Simulation summary

PBEsol predicts that N-Nb₂O₅ (+2% biaxial strain in the (001) plane, other dimensions held) has an average electron effective mass of 0.73 m_0. Experimentally, unstrained Nb2O5 (phase not stated) has an electron mass of 3 m_e (density-of-states).
PET-OMat-S (machine-learned potential) gives TiCuB (space group R3m, no. 160) a Θ_D (elastic) of 547.6 K.
HSE06 predicts that Ta₂Co₂AlSb (space group I4̄2d, no. 122) has an a-axis length of 5.784 Å, a cell length c of 11.56 Å, a calculated density of 10.79 g cm⁻³ and a mean nearest-neighbour (NN) spacing of 2.468 Å.
PBEsol gives CmO2 (space group Fm-3m) a Voigt-Reuss-Hill Poisson ratio ν_VRH of 0.347, a longitudinal wave velocity of the polycrystalline aggregate of 4.777 km/s, a transverse acoustic velocity v_T in polycrystalline form of 2.311 km/s and a Θ_D (elastic) of 330.8 K.
MACE-MPA-0+D3(BJ) (machine-learned potential) predicts that SrTa₂O₆ (space group P3̄1m, no. 162) has a mean atomic volume of 15 Å3/atom. Experimentally, SrTa2O6 (Pnma) has a volume of 13.12 Å³/atom (diffraction).
rVV10 predicts that CI₃F₃Si (space group C2/m, no. 12) has an a-axis length of 12.59 Å, a lattice constant b of 10.37 Å, a cell length c of 6.926 Å, a calculated density of 3.567 g cm⁻³, a mean nearest-neighbour (NN) spacing of 1.851 Å and a lattice parameter β (conventional cell) of 100.3 deg.
r2SCAN gives Gd₃ZrO (space group P4̄m2, no. 115) a Θ_D (elastic) of 249.0 K.
MS0 predicts that HfNi₆Ge₆ (space group P6/mmm, no. 191) (remark: doubtful: it includes the strain energy of another functional's geometry) has a formation enthalpy of -0.4 eV atom⁻¹.
PBEsol gives In₃GaP₃Sb (space group Amm2, no. 38) a min. optical phonon freq. at Γ (imag. as negative) of 46.96 cm⁻¹.
PET-MAD-S 1.6 (machine-learned potential) gives Ti₂NbAl₉ (space group C2/m, no. 12) (+2% biaxial strain in the (001) plane) a strain energy per atom of 8.401 meV per atom and a mean biaxial stress (tension positive) of 4.161 GPa.
PBEsol predicts that Hf₃CrN₄ (space group R3̄m, no. 166) has a mean atomic volume of 11 Å3/atom.
PBEsol gives FeS (space group P6₃/mmc, no. 194) a calculated density of 6.214 g cm⁻³, a mean nearest-neighbour (NN) spacing of 2.275 Å, an a-axis length of 3.288 Å, a cell length c of 5.017 Å and an average distance from the Fe site to its 6 nearest neighbors of 2.275 Å. Experimentally, FeS (phase not stated) has a density of 4.84 g/cm³ (293 K).